We ran GGA-PBEsol on Ti5Co4Ag (space group P4/mmm) and found that its density is 7.179 g/cm³, its mean distance to the nearest neighbour is 2.569 Å, its lattice constant a is 2.897 Å, its lattice constant c is 16.06 Å and its mean distance from the Ag site to its 12 nearest neighbours is 2.882 Å.

We ran GGA-PBEsol on LuHfN2 (space group R-3m) and found that its calculated band gap is 0.00 eV.

We ran RPA@r2SCAN on RbLi2CrO4 (space group I-42m) (no spin) (remark: doubtful: it includes the strain energy of another functional's geometry) and found that its energy relative to the ferromagnetic start is 200.7 meV per Cr atom.

We ran r²SCAN on Cu2SnS3 (space group Immm) and found that its formation energy is -0.27 eV/atom. Experimentally, Cu2SnS3 (Cc) has a formation enthalpy of -264 kJ/mol (from its formation enthalpy from sulphides).

We ran SevenNet-0 (machine-learned potential) on Sc4Bi2SeS (space group I-4m2) and found that its formation energy is -1.20 eV/atom.

When Cs3NaPd2H4 (space group Amm2) is calculated with PET-MAD-S 1.6+D3(BJ) (machine-learned potential), the volume is 23.8 Å³/atom.

We ran LDA on RbZnCdBO3Cl2 (space group R3) (at 0.5 GPa) and found that its calculated band gap is 2.93 eV.

When GaAl2Sb3 (space group P3m1) (P3m1 order with 17% unlike pairs) is calculated with HSE, the density is 4.636 g/cm³, the mean distance to the nearest neighbour is 2.664 Å, the lattice constant a is 4.342 Å and the lattice constant c is 21.46 Å.